First-principles data

| Crystal | Symmetry | Case | experimental value | Functional | Remark | Result |
|---|---|---|---|---|---|---|
| orthorhombic GeS | Pnma | sheet, 4 layers | GeS (orthorhombic layered, Pnma): ionisation energy 5.74 eV (XPS) | rev-vdW-DF2 | - | valence band maximum below the vacuum level 5.10 eV |
| NbWGe2Si2(010) surface | Cm | 9.8 Å film | - | DFT-PBE | - | work function 4.52 eV |
| SrSnO2 | P21/m | (010) surface, 8.9 Å film | - | DFT-PBEsol | - | valence band maximum below the vacuum level 3.94 eV |
| MnNiP | P-62m | neutral V_Mn center, 27-atom cell, from the pure elements | - | DFT (r2SCAN) | doubtful: it includes the strain energy of another functional's geometry | formation energy E_f 0.40 eV |
| gallium(III) nitride | - | (110) film, about 8 Å thick, with Al for the outermost Ga | - | HSE06@PBE | - | computed direct band gap 3.035 eV |
| ordered Sn0.375Si0.625 | P3m1 | Mg_Si center (site 3 of 5), 1 in 20 | - | DFT (LDA) | - | substitution energy E_sub 1.18 eV |
| Ba2LaSbO6 | C2/m | (010) surface, 6.1 Å film | - | PBE0@PBE | - | computed direct band gap 4.241 eV |
| S-MgCuAl2(010) surface | - | 13.8 Å film | - | PBE+D4 | doubtful | mean density of states in a window of roughly ±0.2 eV centred on EF 0.372 states/eV per atom |
| TiS2 | P-3m1 | - | - | RPBE | - | mean density of states in a window of roughly ±0.2 eV centred on EF 0.173 states/eV per atom; mean Fermi speed 3.294 10⁵ m/s |
| palladium thiophosphate | P-3m1 | sheet, 1 layer | - | DFT (LDA) | doubtful | reciprocal of the direction-averaged inverse hole effective mass 1.113 m0 |
| TaWSi4 | Cmmm | (010) surface, 4.0 Å film | - | DFT-PBE | doubtful: it includes the strain energy of another functional's geometry | specific surface energy 2.28 J/m2 |
| hexagonal Na3Sb | P63/mmc | (0001) surface, 14.2 Å film | Na3Sb (P63/mmc): ionisation energy 3.1 eV (film, effective photoemission threshold of photocathode) | DFT-PBEsol | - | valence band maximum below the vacuum level 2.83 eV |